First-principles data

Cu<sub>2</sub>MnSi (No. 139); DFT (r2SCAN); net magnetic moment μ 0.88 μB per atom
Li<sub>2</sub>CaC<sub>6</sub>P (No. 160); r²SCAN+rVV10; cell volume per atom 12.1 Å³ per atom
LiSr<sub>2</sub>CuH<sub>6</sub> (No. 139); DFT (r2SCAN); theoretical E<sub>g</sub> 0.84 eV
KCuF<sub>2</sub> (No. 121); DFT (r2SCAN); crystal density 3.63 g/cm³; energy relative to competing phases 168 meV per atom
RbBr<sub>2</sub>F (No. 63); r²SCAN+rVV10; cell volume per atom 28.5 Å³ per atom
La2Ir2I (P-6m2); r²SCAN+rVV10; net magnetic moment μ 0.00 μB per atom
KAlH<sub>2</sub>F<sub>2</sub> (No. 127); r²SCAN+rVV10; net magnetic moment μ 0.00 μB per atom
LiAsF<sub>6</sub>·3H<sub>2</sub>O (No. 186); r²SCAN+rVV10; net magnetic moment μ 0.00 μB per atom
SrAu<sub>4</sub>Zn (No. 187); r²SCAN+rVV10, from the optical spectrum; plasma frequency of the Drude term 6.15 eV
BeCN2 (I-4m2); DD-RSH-CAM; theoretical bandgap difference (lowest direct − fundamental, DD-RSH-CAM) 0.48 eV
Sr(BF<sub>4</sub>)(HF<sub>2</sub>) (No. 3); hybrid DFT (HSE06); theoretical E<sub>g</sub> 9.75 eV
NaAlSiS<sub>4</sub> (No. 23); r²SCAN, of the electrons alone, at long wavelengths; RI 1.956; optical birefringence 0.228
β-LiGaO<sub>2</sub>; hybrid DFT (HSE06); theoretical smallest direct gap 5.12 eV; vs experiment: band gap = 5.2 eV
SrBi<sub>2</sub>Sb<sub>2</sub>O<sub>9</sub> (No. 139); DFT (r2SCAN); formation energy from the elements -1.75 eV atom⁻¹
TaVH<sub>3</sub> (No. 129), element: H; PET-OMat, harmonic, on a structure that the potential relaxed and DFT didn't; lowest Γ-point optical phonon frequency from a machine-learned potential (negative if imaginary) 72 cm^-1; MLIP highest zone-center phonon frequency without the non-analytical correction 1376 cm^-1; lowest vibrational wavenumber among modes that double the unit cell (machine-learned force field, negative when imaginary) 44 cm^-1; largest imaginary phonon frequency from a machine-learning potential (given as negative, 0 if none) 0 cm^-1; upper limit of the phonon spectrum predicted by an ML potential 1402 cm^-1; ⟨ω<sub>ph</sub>⟩ (ML potential) 835 cm^-1
La<sub>3</sub>GaO<sub>6</sub> (No. 36); DFT (r2SCAN); formation energy from the elements -3.34 eV atom⁻¹
LiZr<sub>2</sub>N<sub>3</sub> (No. 12); DFT (r2SCAN); electronic contribution to the dielectric constant 9.22; wavenumber of the lowest optical phonon at the Γ point 74 cm^-1; highest phonon frequency at Γ with the non-analytical term correction 665 cm^-1; mean wavenumber of the polar vibrational modes 122 cm^-1
CdZn(SeCN)<sub>4</sub> (No. 4); DFT (r2SCAN); formation energy from the elements 0.16 eV atom⁻¹
Hf<sub>2</sub>BBi (No. 166); DFT (PBEsol); ρ<sub>el</sub>-ph (T = 300 K, lowest-resistivity direction) 24.03 μΩ-cm; resistivity anisotropy ρ<sub>max</sub>/ρ<sub>min</sub> 2.81; phonon-limited electrical resistivity at 77 K from the Ziman formula 6.15 μΩ-cm; relative temperature coefficient of the electron-phonon resistivity, d(ln ρ)/dT, at room temperature 0.36 % per K; Drude transport lifetime τ<sub>tr</sub> at room temperature 6.5 fs; plasma frequency (PBEsol) 4.97 eV
YAu<sub>6</sub> (No. 148); DFT (r2SCAN); cell volume per atom 18.7 Å³ per atom
RaGaReN<sub>4</sub> (No. 82); hybrid DFT (HSE06); theoretical smallest direct gap 3.51 eV
CsSbF<sub>4</sub> (No. 4); DFT (r2SCAN); cell volume per atom 22.0 Å³ per atom; vs experiment: CsSbF4 (Pbam): volume = 20.03 Å³/atom (diffraction)
RbBiO<sub>3</sub> (No. 221); DFT (r2SCAN); width of the hyperbolic energy window 0.00 eV; CIE 1976 a,b chroma 15; CIELAB L* 52; a* (+ red, − green) -14; b* value 4; smallest eigenvalue of the plasma frequency tensor 2.51 eV
LiZnI7 (P1); DFT (r2SCAN); crystal density 4.26 g/cm³; cohesive energy (E<sub>coh</sub>) 1.83 eV atom⁻¹